DFT results

[r2SCAN+U] CaO₈Ti₄ (P1̄, No. 2): first-neighbor distance r(Ti–O) = 1.87 Å, first-neighbor distance r(Ca–O) = 2.37 Å
[r2SCAN with HSE06 band edges] Mg2HgS3 (Fdd2), F on S's site, site 16b at 0.01 0.08 0.88, in the growth that favours it most: defect formation energy at mid-gap = 0.76 eV
[r2SCAN meta-GGA] La4Rh3 (I-43d), dilute In solute (remark: it replaces Rh; with a chemical potential of -1.44 eV for the replaced atom): enthalpy of solution from the pure element = -0.44 eV
[HSE06 hybrid DFT] GeO₄Ti (Cmmm, No. 65), substitutional Cl on the O site, site 4h at 0.2 0 0.5 (remark: further charges may be stable): transition level ε(1+/0) measured from the VBM = 2.85 eV, transition level ε(1+/0) measured down from the CBM = 0.05 eV
[r2SCAN with HSE06 band edges] Ba3ZnNb2O9 (P-3m1), F on O's site, site 6i at 0.17 0.83 0.68 (remark: further charges may be stable): 0–0 transition energy for hole capture starting from charge state 0 = 3.92 eV, relaxation energy for hole capture in charge state 0 = 0.86 eV, mean phonon energy ħω for hole capture at q = 0 = 77 meV, lower bound on the electron–phonon coupling strength (Huang–Rhys S) for hole capture at defect charge 0 = 11.2, classical hole capture barrier from the configuration coordinate diagram (initial charge 0) = 2.69 eV, vertical emission energy for radiative hole capture by the 0 state = 3.05 eV
[r2SCAN meta-GGA] MgZn2S3 (Cmc21), (110) surface, ending in MgZnS2 over Zn2S2: γ_surf = 0.58 J m⁻²
[r2SCAN meta-GGA] α-quartz GeO₂ (P3₁21, No. 152), substitutional Al on the Ge site next to substitutional P on the Ge site: pair binding energy (positive = bound) for Al_Ge× + P_Ge• ⇌ (Al_Ge–P_Ge)• = 0.42 eV, pair binding energy (positive = bound) for Al_Ge′ + P_Ge• ⇌ (Al_Ge–P_Ge)× = 1.03 eV
[HSE06 hybrid DFT] Cu₂O₈Sr₅ (110) (I4/mmm, No. 139), top layer a half-occupied layer of Sr, then 4 O, from the bulk band edges (remark: The ionisation energy lies outside the usual range, so it may be wrong): electron affinity χ = -0.13 eV
[DD-RSH-CAM] Bi₂Ca₂Se₅ (P3̄m1, No. 164), substitutional Sn on the Bi site: transition level ε(1+/0) measured from the VBM = 0.69 eV, transition level ε(1+/0) measured down from the CBM = 0.84 eV, transition level ε(0/1-) measured from the VBM = 0.75 eV, transition level ε(0/1-) measured down from the CBM = 0.78 eV
[HSE06 hybrid DFT] Ca(N₃)₂·2H₂O (P2₁/c, No. 14): theoretical bandgap in the monolayer limit = 4.98 eV
[HSE06 hybrid DFT] pyrite P₂Pt (110), top layer P, then Pt₂P₂, from the bulk band edges: electron affinity χ = 3.96 eV
[r2SCAN meta-GGA] L10 PtZn (P4/mmm, No. 123): atomic volume = 14.2 Å3/atom; vs experiment: volume = 14.40 Å³/atom (diffraction)
[r2SCAN meta-GGA] CaO₆PdTe (0001) (P3̄1c, No. 163), top layer a half-occupied layer of Ca, then 3 O: vertical relaxation of surface calcium (negative towards the centre of the slab) = -0.52 Å
[r2SCAN with HSE06 band edges] Ba3MgTa2O9 (P-3m1), Ti on Ta's site, in the growth that favours it most: defect formation energy at mid-gap = -0.51 eV
[r2SCAN with HSE06 band edges] CaMoO₆Sr₂ (P2₁/c, No. 14), vacancy on the O sublattice, site 4e at 0.36 0.23 0.05 (remark: further charges may be stable): 0–0 transition energy for hole capture starting from charge state +1 = 2.65 eV, relaxation energy for hole capture in charge state +1 = 0.83 eV, mean phonon energy ħω for hole capture at q = +1 = 78 meV, lower bound on the electron–phonon coupling strength (Huang–Rhys S) for hole capture at defect charge +1 = 10.7, classical hole capture barrier from the configuration coordinate diagram (initial charge +1) = 1.00 eV, vertical emission energy for radiative hole capture by the +1 state = 1.82 eV
[r2SCAN with HSE06 band edges] Al₂La₄O₉ (P2₁/c, No. 14), vacancy on the O sublattice, site 4e at 0.43 0 0.11 (remark: further charges may be stable): transition level ε(2+/1+) measured from the VBM = 3.55 eV, transition level ε(2+/1+) measured down from the CBM = 2.17 eV, transition level ε(1+/0) measured from the VBM = 4.80 eV, transition level ε(1+/0) measured down from the CBM = 0.92 eV
[HSE06 hybrid DFT] Bi₂OS₂ (Ibam, No. 72): theoretical bandgap in the monolayer limit = 2.29 eV
[PBE0] ferroelectric orthorhombic HfO₂, substitutional La on the Hf site next to substitutional Sc on the Hf site: pair binding energy (positive = bound) for La_Hf′ + Sc_Hf′ ⇌ (La_Hf–Sc_Hf)′′ = -0.11 eV
[HSE06 hybrid DFT] As₂Ba₂Mg (130) (Cmc2₁, No. 36), top layer Ba, then Mg, from the bulk band edges: electron affinity χ = 1.75 eV
[r2SCAN meta-GGA] Ag3P11 (Cm), (11-1) surface, ending in half a plane of Ag over AgP: E_vac − EF = 4.96 eV
[r2SCAN meta-GGA] CaO (110), top layer CaO, then CaO: position of filled surface states above the valence band edge = 0.62 eV, onset of empty surface states below the bulk CB edge = 0.87 eV, isotropic surface stress f (tensile positive) = 0.8 N/m
[r2SCAN meta-GGA] O₂Ru (P4₂/mnm, No. 136), Cu at infinite dilution (remark: it replaces Ru; with a chemical potential of -1.38 eV for the replaced atom): enthalpy of solution from the pure element = 0.28 eV
[r2SCAN meta-GGA] CuMg₂Pd₃ (0001) (P3̄m1, No. 164), top layer Mg, then Pd and, on the other side, top layer Pd, then Mg: mean surface energy γ = 1.52 J m⁻², tensile surface stress averaged over both faces and all in-plane directions = 1.0 N/m
[r2SCAN+rVV10] Sn₀.₄₈₆Ba₀.₅₁₄Te (Fm3̄m, No. 225), substitutionally disordered alloy: mixing energy = 59.3 meV per atom, interaction parameter Ω = 0.475 eV per shared site, volumetric mass density = 5.56 g/cm³, V/V_Vegard − 1 = 2.5 %
[HSE06 hybrid DFT] Ca₂O₄Sn (010) (Pbam, No. 55), top layer O, then Ca, from the bulk band edges: valence band maximum below the vacuum level = 5.95 eV
[r2SCAN meta-GGA] Zr6CoIn2 (P-62m), neutral In vacancy, In-rich: formation enthalpy = 3.00 eV
[r2SCAN with HSE06 band edges] FO₁₇Pr₅Se₃Si₂ (P1̄, No. 2), vacancy on the Pr sublattice, site 2i at 0.35 0.47 0.26 (remark: further charges may be stable): spectral width of the emission at T = 300 K (e⁻ capture, initial q = -2) = 0.74 eV
[DD-RSH-CAM] Li₂O₄Rb₂Si (P1̄, No. 2), substitutional N on the O site, site 2i at 0.14 0.36 0.61: transition level ε(2+/1+) measured from the VBM = 2.31 eV, transition level ε(2+/1+) measured down from the CBM = 5.93 eV, transition level ε(1+/0) measured from the VBM = 2.64 eV, transition level ε(1+/0) measured down from the CBM = 5.59 eV, transition level ε(0/1-) measured from the VBM = 4.85 eV, transition level ε(0/1-) measured down from the CBM = 3.38 eV
[r2SCAN meta-GGA] alpha-quartz SiO2 (P3221), Mg on Si's site next to Mg on Si's site (remark: Mg_Si–Mg_Si(-3) may not be converged; Mg_Si–Mg_Si can rearrange into a lower defect): pair binding energy (positive = bound) for Mg_Si′′ + Mg_Si′ ⇌ (Mg_Si–Mg_Si)′′′ = -0.94 eV
[r2SCAN with HSE06 band edges] Ba₂Bi₂O₇ (Imma, No. 74), substitutional F on the O site, site 8h at 0 0.09 0.29, in equilibrium with the phases into which the crystal would decompose (remark: further charges may be stable): defect formation energy at mid-gap = -0.47 eV
[r2SCAN with HSE06 band edges] AgIn5S8 (F-43m), Ag vacancy: transition level ε(3+/1-) measured from the VBM = 0.42 eV, transition level ε(3+/1-) measured down from the CBM = 0.53 eV
[r2SCAN with HSE06 band edges] cerussite (PbCO3) (Pnma), Li on Pb's site, in the growth that favours it most (remark: further charges may be stable): formation energy at the VBM for charge state 0 = 1.43 eV, formation energy at the VBM for charge state -1 = 2.73 eV